DFT results

According to AM05, Cu2ZnZrSe4 (I-42m) has a computed band gap of 0.77 eV.
According to HSE06, KNi2Se2 (I4/mmm, tetragonal) (remark: doubtful: it relaxed to a cell whose proportions differ from the given one's by over 8%) has a computed band gap of 0.00 eV. When it is measured, the band gap is 0 eV (a metal, no gap).
At the TASK level, Pt5GeP (P4/mmm, tetragonal) shows a computed band gap of 0.00 eV.
At the HSE06 level, CsTbS2 (R-3m) (remark: doubtful: the k-points may have missed a band edge, or a crossing of bands) shows a computed band gap of 2.98 eV.
At the HSE06 level, the (001) surface plane of SrPtH4 (Immm, orthorhombic) (7.0 Å thick layer) shows a computed band gap of 3.06 eV.
At the LDA level, La6Mn2InGaS14 (P3) (remark: not the ground state) shows a computed band gap of 0.67 eV.
At the HSE06 level, the (010) surface plane of SnGe2SeTe2 (Cm, monoclinic) (4.2 Å thick layer) shows a computed band gap of 1.08 eV.
According to r2SCAN, the (10-11) surface plane of Co2PdNi2 (R-3m, rhombohedral) (4.4 Å thick layer) has a computed band gap of 0.00 eV.
At the HSE06 level, the (100) surface of CsNaTe (P4/nmm) (10.5 Å film) shows a computed band gap of 2.49 eV.
At the PBEsol level, the (100) surface plane of SrCo2Ga2 (P4/nmm, tetragonal) (10.4 Å thick layer) shows a computed band gap of 0.00 eV.
According to HSE06, the (110) surface of Sc4Te4Se (C2/m) (11.3 Å film) has a computed band gap of 0.00 eV.
According to PBEsol, the (010) surface of Hg3SeTe2 (Imm2) (6.8 Å film) has a computed band gap of 0.73 eV.